We ran LAK on fluorite-type terbium dihydride ((111) biaxial strain, ε = -2.25%) (remark: not the ground state) and found that its calculated bandgap energy is 0.00 eV.
We ran SCAN on RuCoNiAl6 [P-3m1] (P-3m1 order with 33% unlike pairs) and found that its calculated bandgap energy is 0.00 eV.
When orthorhombic ordered Sn₀.₅Ge₀.₅O₂ [Cmmm] is calculated with r2SCAN, the calculated bandgap energy is 1.28 eV.
We ran PBE on CuAlTe2 [P3m1] (+1% biaxial strain in the (0001) plane, other dimensions held) and found that its calculated bandgap energy is 0.00 eV. Experiment gives unstrained CuAlTe2 (I-42d) a band gap of 2.06 eV.
We ran GW (G0W0 from PBE) on trigonal Ga₄TeSe₂S [P3m1] and found that its calculated bandgap energy is 1.38 eV.
We ran PBEsol on TbAg2Ga [Fm-3m] (-0.8% uniaxial strain along [001]) and found that its calculated bandgap energy is 0.00 eV.
We ran PBE on tetragonal Li₂MnCoP₂ [P-4m2] (+1% (001) biaxial strain, out-of-plane dimension fixed) and found that its calculated bandgap energy is 0.00 eV.
When rhombohedral HfSiC₂ [R3m] is calculated with r2SCAN+rVV10, the calculated bandgap energy is 1.53 eV.